Calculated properties

DFT-HSE06 gives AuInTe₂ in I-42d, #122 a computed energy band gap of 0.0 eV.

DFT-r2SCAN gives PtBiTe in Pmn21 (+2.4% uniaxial strain along [001]) a longest Pt bond length in the first coordination shell of 2.818 Å and a mean lateral strain ε_lat of -0.805 %.

DFT-r2SCAN predicts that La2Au in P-3m1 has a ρλ along the c-axis of 15.11 10⁻¹⁶ Ω m².

r2SCAN-L gives NbO₆Pb₂Zr in R3m, #160 a V/N of 14 A^3/atom.

r2SCAN+D3(BJ)-ATM predicts that MoS₄Sr in I4₁/a, #88 has a computed energy band gap of 1.0 eV.

DFT-r2SCAN predicts that GaNTi₂ in R-3m, #166 has a D(E) averaged from about 0.2 eV below to about 0.2 eV above E_F of 0.404 states/eV per atom and a mean magnitude of the group velocity on the Fermi surface of 3.562 10⁵ m/s.

OFR2 predicts that Z phase (CrNNb) (-1% [001] uniaxial strain) has a D(E) averaged from about 0.2 eV below to about 0.2 eV above E_F of 0.383 states/eV per atom, a strain energy E_s of 1.856 meV/atom and an applied uniaxial stress (σ > 0 for tension) of -5.018 GPa.

SCAN predicts that ordered Hf₁.₅Zr₀.₅NbN₃ in P-6m2, #187 (remark: doubtful: it includes the strain energy of another functional's geometry) has an enthalpy of formation of -1.7 eV/atom.

PBEsol+DMFT predicts that As₂LaNi₂ in P-3m1, #164 (constrained to the SrNi₂As₂ lattice) has a largest long-lived d-shell local moment in the paramagnetic state of 0.084 μ_B, a largest equal-time local magnetic moment of any d shell of 1.032 μ_B and a mass enhancement factor of 1.292.

OFR2 gives HgNi₇ in Fm-3m, #225 a V/N of 12 A^3/atom.

PET-MAD-S 1.6 (machine-learned potential) gives C₃MoNbW in Amm2, #38 an arithmetic mean of the Voigt and Reuss shear moduli of 167.4 GPa, an isotropic Young's modulus in the Voigt–Reuss–Hill (VRH) scheme of 418.9 GPa, a Poisson's ratio (Voigt–Reuss–Hill average) of 0.251, a polycrystalline P-wave velocity of 6.954 km/s, a polycrystalline shear wave velocity of 4.011 km/s and a θ_D from elastic constants of 598.5 K.

DFT-PBEsol gives ordered Sr₁.₅Ca₂.₅RuN₄ in P1, #1 (remark: doubtful: the cell and its end members may not have kept one structure) a mixing energy relative to Ca₄RuN₄ and Sr₄RuN₄ in the P-1 structure of 14.69 meV/atom.

vdW-DF-cx predicts that 1T-MnSe₂ in P-3m1, #164 has a V/N of 20 A^3/atom. In experiments on MnSe2 (Pa-3), the volume is 22.02 Å³/atom (diffraction).

DFT-r2SCAN gives Bi2O2S in P-3m1 (-1% biaxial strain in the (0001) plane) a lowest optical-branch frequency at the BZ center (negative for an imaginary mode) of 68.69 cm⁻¹.

DFT-PBEsol gives Hf2CuIr in Fm-3m a bulk modulus B of 184 GPa.

DFT-HSE06 gives pyrochlore O₇Sc₂Si₂ (P = 8 GPa) an a-axis length of 9.183 Å, a D_calc of 4.426 g/cm³, an average distance from each atom to its closest neighbor of 1.823 Å, a shortest Sc nearest-neighbour distance of 1.988 Å, a longest Sc bond length in the first coordination shell of 1.988 Å and a volume change of -2.758 %. In the lab, O7Sc2Si2 (Fd-3m) at ambient pressure shows a = 9.287 Å (powder, X-ray diffraction). In the lab, O7Sc2Si2 (pyrochlore, Fd-3m) at ambient pressure shows a density of 4.28 g/cm³.

DFT-r2SCAN predicts that Al₃Co₂Ru in P4/mmm, #123 has a single-crystal elastic constant C33 of 367.5 GPa, a single-crystal elastic constant C44 of 144.4 GPa, a Poisson's ratio (Voigt–Reuss–Hill average) of 0.230, a polycrystalline P-wave velocity of 7.423 km/s, a polycrystalline shear wave velocity of 4.397 km/s and a θ_D from elastic constants of 633.4 K.

vdW-DF3-opt1 predicts that ordered Mg₀.₅Cd₀.₂₅Zn₀.₂₅Se₀.₂₅S₀.₇₅ in Cm, #8 has an enthalpy of formation of -1.1 eV/atom.

sX-LDA predicts that Gd₃OSc in Pm-3m, #221 (remark: not the ground state) has a computed energy band gap of 0.0 eV.

DFT-r2SCAN predicts that As₆B₇N in I-4m2, #119 has a harmonic average of the effective mass of holes over crystal directions of 0.253 m_0.

PBEsol+DMFT gives CsCoS2 in Immm (-3.6% uniaxial strain along [001]) a largest long-lived d-shell local moment in the paramagnetic state of 0.688 μ_B, a largest equal-time local magnetic moment of any d shell of 1.671 μ_B and a mass enhancement factor of 1.651.

rVV10 gives Cd4BrCl7 in Pm an enthalpy of formation of -1.3 eV/atom.

PET-OMat-S (machine-learned potential) gives Mg₂Se₂TeZn in I-4m2, #119 an enthalpy of formation of -0.9 eV/atom.

HSE12+SOC predicts that Cl₆Cs₂Zr in P-3m1, #164 (+0.5% [1-100] uniaxial strain) has a lowest optical-branch frequency at the BZ center (negative for an imaginary mode) of 35.08 cm⁻¹.